| Crystal | Space group | Case | Theory | Calculated energy band gap [eV] | measured |
|---|---|---|---|---|---|
| HfO2 (hafnia) | Pca2_1 | - | vdW-DF-C09 | 4.32 | HfO2 (phase not stated): band gap = 5.65 eV (indirect) |
| low quartz (silica) | - | +2% [0001] uniaxial strain, lateral dimensions fixed | WC | 5.68 | unstrained SiO2 (quartz, P3121): band gap = 9.0 eV (approximate) |
| PbSi3C4 | Amm2 | ordered, space group Amm2 | r2SCAN meta-GGA | 0.91 | - |
| Rb3As5O9 | P31m | - | HSE06@PBE | 4.16 | - |
| SrAg4PbO4 | C2 | - | vdW-DF-cx | 1.79 | - |
| Ti3Nb2N5 | R-3m | - | rSCAN | 0.00 | - |
| GeSiO4 | Cmmm | - | GW (G₀W₀@PBE) | 5.55 | - |
| CaNi2Ge2 | I4/mmm | - | DFT (PBEsol) | 0.00 | - |
| YScAl2O6 | I-42m | - | rVV10+U | 2.95 | - |
| YCrO3 (yttrium chromite) | R-3c | biaxially strained by -1.5% in the (0001) plane | r2SCAN meta-GGA | 2.51 | - |
| GaAl2As3 | P3m1 | with the lattice vectors of GaAl2P3 | HSE06@PBE | 1.84 | - |
| YFe2Si2 | I4/mmm | biaxially strained by +2% in the (001) plane | PW91 | 0.00 | - |
| Cs3BrI2 | I4/mmm | -2.25% biaxial strain in the (001) plane, other dimensions held | DFT (PBEsol) | 3.90 | - |
| Pt3Au2CuSn6 | P-3m1 | - | revPBE | 0.00 | - |
| Na2ReMoO6 | R-3 | applied [1-100]–[0001] shear of +1.2% | r2SCAN+rVV10 | 0.00 | - |
| SrCaTi2O6 | I-42m | - | HSE06 hybrid DFT | 3.62 | - |
| CdZnSe2 | P3m1 | with the lattice vectors of CdZnS2 | HSE06@PBE | 1.89 | unstrained CdZnSe2 (alloy, F-43m): band gap = 2.1 eV (experimental value quoted from Adachi's 2009 compilation) |
| beta-Zr2N2S | - | - | DFT (PBEsol) | 0.54 | Zr2N2S (P63/mmc): optical gap = 2.9 eV (film, nanostructure, 99 nm, ellipsometry) |
| ZrAl | Pm-3m | on the lattice of ZrRh | DFT (PBEsol) | 0.00 | unstrained ZrAl (Cmcm): band gap = 0 eV (metallic, no gap) |
| BaSrTi2O6 | P4/mmm | - | DFT (PBEsol) | 1.77 | Ba0.5Sr0.5TiO3 (alloy, Pm-3m): optical gap = 3.05 eV (film, spin-coated at 5500 rpm on Si(100), annealed 850 C, reflectance Tauc plot) |
| GeSiAs2Cl2 | C2 | biaxially strained by +2.25% in the (001) plane | DFT-LDA | 0.39 | - |
| monoclinic NaOH | P21/m | -2% biaxial strain in the (001) plane | r2SCAN meta-GGA | 3.73 | - |
| MgZnO2 | Cm | at 4 GPa | HSE06@PBE | 3.83 | Mg0.5Zn0.5O (alloy): band gap = 4.5 eV (film, metastable solid solution) |
| SnGeO4 | Cmmm | +2.25% shear strain between [100] and [001] | GW (G₀W₀@PBE) | 2.66 | - |